{"formula": "CaAu₂ZrSn₂", "sg": "R3m", "xc": "GGA-PBE", "remark": "doubtful: the gap is so narrow that the bands may be crossed or inverted", "theoretical band gap [eV]": 0.10}
{"formula": "Pb2SSe", "sg": "R-3m", "xc": "PBEsol0", "theoretical band gap [eV]": 1.22, "lab value": "PbS0.5Se0.5 (alloy, Fm-3m): band gap = 0.33 eV (300 K)"}
{"formula": "β-NiAl", "case": "-2.4% axial strain along [001] at fixed cross-section", "xc": "GGA-PBE", "theoretical band gap [eV]": 0.00, "lab value": "unstrained NiAl (CsCl structure, Pm-3m): band gap = 0 eV (metallic, no gap)"}
{"formula": "Hf₂ZrS₆", "case": "free-standing 2D crystal, -2% in-plane biaxial strain", "xc": "HSE06@PBE", "theoretical band gap [eV]": 1.77}
{"formula": "1T-TaSe₂", "sg": "P3̄m1", "case": "-4.5% equibiaxial strain in (0001)", "xc": "PBE+D3(BJ)", "theoretical band gap [eV]": 0.00, "lab value": "unstrained TaSe2 (phase not stated): band gap = 0 eV (a metal, no gap)"}
{"formula": "AlB₅N₆", "sg": "Cm", "xc": "GLLB-SC", "theoretical band gap [eV]": 7.31}
{"formula": "ordered Ta₀.₅Nb₀.₅As₀.₅P₀.₅", "sg": "Pmm2", "xc": "r²SCAN", "theoretical band gap [eV]": 0.00}
{"formula": "Li₅PS₄Cl₂", "sg": "Amm2", "case": "+1.5% [010] uniaxial strain", "xc": "GW (G₀W₀@PBE)", "theoretical band gap [eV]": 4.75}
{"formula": "AlBNP", "sg": "P6̄m2", "case": "-1.6% equibiaxial strain in (0001)", "xc": "HSE06@PBE", "theoretical band gap [eV]": 1.13}
{"formula": "columbite-type SnO₂", "xc": "RPBE", "theoretical band gap [eV]": 1.42, "lab value": "SnO2 (Pbcn): band gap = 3.74 eV (film, optical transmission)"}
{"formula": "GaBNP", "sg": "P3m1", "xc": "PBEsol+SOC", "theoretical band gap [eV]": 0.46}
{"formula": "Sc2InAlN4", "sg": "P2/m", "case": "-0.5% biaxial strain in the (001) plane", "xc": "HSE", "theoretical band gap [eV]": 2.58}